Computed values

Q: What does r2SCAN meta-GGA give for SnS2 in Fd-3m?
A: The atomic volume is 24 Å^3/atom.

Q: What does DFT (PBEsol) give for Co3Fe2Pt in Pmm2, orthorhombic?
A: The atomic volume is 12 Å^3/atom.

Q: What does DFT (PBE) give for Ti2NbAl8 in Cm?
A: The atomic volume is 16 Å^3/atom.

Q: What does DFT (PBE) give for Ti5Ni2PdSi8 in Pm?
A: The atomic volume is 14 Å^3/atom.

Task: estimate the GFN1-xTB (tight binding) result for SnSi5Ge10 in Imm2, orthorhombic.
Answer: atomic volume 24 Å^3/atom

When InP (F-43m) is measured, the volume is 25.03 Å³/atom (diffraction).
Task: estimate the r2SCAN meta-GGA result for zincblende InP in F-43m, cubic.
Answer: atomic volume 26 Å^3/atom

Q: What does PET-MAD-S 1.6 (machine-learned potential) give for Zr2Rh2BiSb in R3m, rhombohedral?
A: The atomic volume is 21 Å^3/atom.

Q: What does MACE-MPA-0+D3(BJ) (machine-learned potential) give for TiGe2O6 in C2, monoclinic?
A: The atomic volume is 15 Å^3/atom.

Task: estimate the MACE-MPA-0+D3(BJ) (machine-learned potential) result for BaSrZr2O6 in I-42m.
Answer: atomic volume 15 Å^3/atom

Q: What does vdW-DF-C09 give for Ni2InSn in Fm-3m, cubic?
A: The atomic volume is 15 Å^3/atom.

Task: estimate the MACE-MPA-0 (machine-learned potential) result for Cu2InAlO4 in P-3m1, trigonal.
Answer: atomic volume 12 Å^3/atom

Task: estimate the DFT (PBEsol) result for In2Ga4P3As3 in P1, triclinic.
Answer: atomic volume 23 Å^3/atom

Q: What does DFT (PBEsol) give for cubic spinel Ge3N4?
A: The atomic volume is 10 Å^3/atom.

Task: estimate the DFT-LDA result for Na2Ag2SeS in P4mm, tetragonal.
Answer: atomic volume 19 Å^3/atom

Q: What does SevenNet-l3i5 (machine-learned potential) give for Sc2Zn2AlInO8 in Cm, monoclinic?
A: The atomic volume is 12 Å^3/atom.

Q: What does DFT (PBEsol) give for KAgGeO3 in C2/c, monoclinic?
A: The atomic volume is 15 Å^3/atom.